[DFT-PBE] Ca4OCl6 (space group R3): calculated band gap = 4.91 eV
[a learned potential (on structures that it relaxed and DFT didn't)] Li4GeO4 (space group Cmcm), ion: Li, by: vacancy, directions: 1: migration barrier for Li by vacancies along the easiest path, by a learned potential = 0.45 eV
[DFT (r2SCAN)] CrCoCu3Se4 (space group P-42m): formation energy = -0.25 eV per atom
[DFT (r2SCAN)] Co2LaGe2 (space group I4/mmm): density = 7.69 g/cm³, energy above competing phases = -19 meV/atom, cohesive energy = 4.76 eV/atom, states at Fermi level = 0.61 per eV per atom
[DFT (r2SCAN)] Na3As (space group Fm-3m): bulk modulus = 27 GPa [observed: Na3As (α, P63/mmc): bulk modulus = 24.5 GPa]
[DFT (r2SCAN)] CoNiSe2 (space group P-4m2): volume = 19.2 Å³ per atom
[DFT (r2SCAN)] Gd3SbO7 (space group Cmcm): density = 7.77 g/cm³, energy above competing phases = -62 meV/atom, cohesive energy = 6.29 eV/atom
[r2SCAN+rVV10] W3O4Cl8 (space group P1): volume = 22.1 Å³ per atom
[r2SCAN+U] NiKF4 (space group Cmcm): largest atomic moment = 0.88 μB, magnetisation = 0.00 T, lead of parallel spins over the best other order = -14 meV per magnetic atom
[DFT-PBE] Mg4Sc4B6O5 (space group R-3m): bulk modulus = 167 GPa
[DFT (r2SCAN)] TlCdNa (space group Cmcm): net magnetic moment = 0.00 μB per atom
[HSEsol] Cd2CaAsP (space group P-3m1): formation energy = -0.68 eV per atom
[r2SCAN+rVV10] MgCl2 (space group Pa-3): volume = 20.0 Å³ per atom [observed: MgCl2 (P-3m1): volume = 22.68 Å³/atom (diffraction)]
[DFT (r2SCAN)] NaReO4 (space group I41/amd): volume = 15.4 Å³ per atom
[DFT (r2SCAN)] CdPtBa (space group Pnma): formation energy = -0.71 eV per atom
[PBEsol+DMFT at 600 K, paramagnetic] MnP2O7 (space group P63/m): largest instantaneous local moment along one axis by DMFT = 3.15 μB, paramagnet's largest lasting local moment along one axis by DMFT = 3.0 μB, gap of the paramagnet by DMFT = 2.5 eV
[DFT (r2SCAN)] Yb4SrO5 (space group R-3m): volume = 14.2 Å³ per atom
[r2SCAN+rVV10] KNa2Cu3Te3 (space group P-6m2) (remark: without LO-TO splitting): highest zone-center phonon frequency = 192 cm⁻¹
[DFT (r2SCAN)] TiGa3 (space group P63/mmc): density = 6.73 g/cm³, energy above competing phases = 110 meV/atom, cohesive energy = 3.59 eV/atom, states at Fermi level = 0.40 per eV per atom
[r2SCAN+rVV10] Fe2O2Br (space group Immm): net magnetic moment = 0.00 μB per atom
[r2SCAN+U+rVV10] NiHPO4·H2O (space group Cc): volume = 10.0 Å³ per atom
[hybrid DFT (HSE06)] WCoN2 (space group P63/mmc): calculated band gap = 0.63 eV
[r2SCAN+rVV10] Y2CaK2Se5 (space group R3m): net magnetic moment = 0.00 μB per atom
[RPBE] PbKIF2 (space group I4mm), compare: structure: volume in RPBE = 28.16 Å³ per atom, formation energy in RPBE = -1.983 eV per atom